yttrium sesquioxide, (0001) film, about 10 Å thick
functional: HSE06@PBE
ionization energy: 4.8 eV

rhombohedral InGaAl2O6 [R3], neutral vacancy on the Al sublattice (VAl) (site 2 of 2), 40-atom cell, from the pure elements
functional: MACE-MPA-0 (machine-learned potential)
defect formation energy: 11.0 eV

orthorhombic CoPd [Pmmm], (110) surface, 4.2 Å film
functional: GGA-PBEsol
mean distance to the nearest neighbour: 2.455 Å
distance between the film's outermost nuclei: 2.230 Å
shortest distance between two atoms: 2.332 Å

AlGaMgO4 [R3m], Ge substituting for Al, 1 in 4
functional: HSE
remark: doubtful
net spin moment of the cell: 0.500 μB
largest spin moment on one atom: 0.161 μB

ilmenite nickel titanium trioxide
functional: CHGNet 0.3.0 (machine-learned potential)
volume: 10 Å³/atom
experimental value: volume = 10.11 Å³/atom (diffraction)

orthorhombic GaAlNP [Pmm2], Ga-site Sn (SnGa), 1 in 8
functional: r²SCAN
remark: doubtful: it includes the strain energy of another functional's geometry
substitution energy: 1.5 eV

monoclinic ZrTi3Si3Ge [Pm]
functional: r²SCAN
density of states within about 0.4 eV of the Fermi level: 0.351 states/eV per atom

halite (common salt)
functional: LDA
shear modulus (Hill average): 17.98 GPa
Young's modulus (Hill average): 45.40 GPa
elastic constant C11: 69.96 GPa
elastic constant C12: 12.75 GPa
elastic constant C44: 13.06 GPa
Poisson's ratio (Hill average): 0.262
experimental value: shear modulus = 14.5 GPa (rocksalt), Young's modulus = 38.3 GPa (halite), C11 = 49.1 GPa (halite, single crystal, 298 K), C12 = 12.4 GPa (cubic, single crystal), C44 = 12.65 GPa (NaCl type, single crystal), Poisson's ratio = 0.25 (cubic, polycrystal, 293 K)